First-principles data

Within HSE06, neutral S on the W site (site 2 of 3) in ordered W0.75Mo0.25S2 [Pmm2] (simulation box of 24 atoms) (remark: doubtful) is found to have a theoretical widest gap near the Fermi level of 0.587 eV. In the lab, W0.75Mo0.25S2 (alloy, P63/mmc) shows an optical gap of 1.9 eV (1 layer, reflectance contrast at room temperature).

Within PBE, a Si dopant on an As site (next to 3 Ga and 1 In) in ordered In0.75Ga0.25P0.5As0.5 [R3m] (1 out of 8) is found to have a substitution energy of 1.43 eV.

MgCd2Zn3O6 [C2] was studied in r²SCAN+D3(BJ)-ATM (remark: doubtful: it includes the strain energy of another functional's geometry), where its energy of mixing from MgZnO2 and CdZnO2 in the P-4m2 structure equals 5.163 meV/atom.

Within PBE+D3(BJ), Nb substituting for Ta in TaWSSe3 [P3m1] (1 in 4) is found to have a lattice constant a of 3.322 Å, a lattice constant c of 12.51 Å, a mean distance from the doped site to its 6 nearest neighbours of 2.525 Å and a change in volume per atom of -0.086 %.

Within PBE+D3(BJ), a Bi dopant on a Mo site in TiMoSe4 [P-6m2] (1 out of 4) is found to have a lattice constant a of 3.474 Å, a lattice constant c of 12.27 Å, a mean distance from the doped site to its 6 nearest neighbours of 2.786 Å and a change in volume per atom of 5.391 %.

Within LDA, the (010) surface of monoclinic HfO2 [P21/c] (7.7 Å film) is found to have an electron affinity of 2.06 eV. Experiment gives HfO2 (phase not stated) an electron affinity of 2.7 eV.

Within MACE-MPA-0 (machine-learned potential), Ge substituting for N (next to 3 Si and 1 Zn) in ZnSiN2 [P3m1] (1 in 18) is found to have a substitution energy of 3.70 eV.

A Sc dopant on a Ti site (15-fold site) in Ti7Nb3Si6 [P-62m] (1 out of 14) was studied in r2SCAN, where its substitution energy equals -0.07 eV.

The (11-20) surface of SnC [P3m1] (5.3 Å film) was studied in PBEsol, where its work function equals 4.38 eV.

An In dopant on an Al site in ScAlO3 [R3c] (1 out of 8) was studied in PET-OMat-S (machine-learned potential), where its substitution energy equals 4.42 eV.

Within PBE+D3(BJ), SnReS4 [P3m1] is found to have a lattice constant a of 6.828 Å and a lattice constant c of 11.67 Å.

Within PBEsol, a Hf dopant on a Mo site in MoCrC2 [P63/mmc] (1 out of 8) is found to have a lattice constant a of 2.813 Å, a lattice constant c of 10.90 Å, a mean distance from the doped site to its 6 nearest neighbours of 2.257 Å and a change in volume per atom of 1.499 %.

Within LDA, an atomically thin sheet of skippenite (Bi2Se2Te) [R-3m] (2 ML) is found to have an electron affinity of 5.04 eV.

Within PBE, ordered TiGe0.5Si1.5 [P2] is found to have a density of states within about 0.4 eV of the Fermi level of 0.348 states/eV per atom.

A Ge dopant on an As site (site 2 of 5) in Ga4Al2As5Sb [P3m1] (1 out of 15) was studied in PBE, where its theoretical gap between filled and empty levels equals 0.000 eV.

Within PBE, the (100) TaW surface [P2/m] (6.6 Å slab) is found to have a theoretical band gap of 0.00 eV.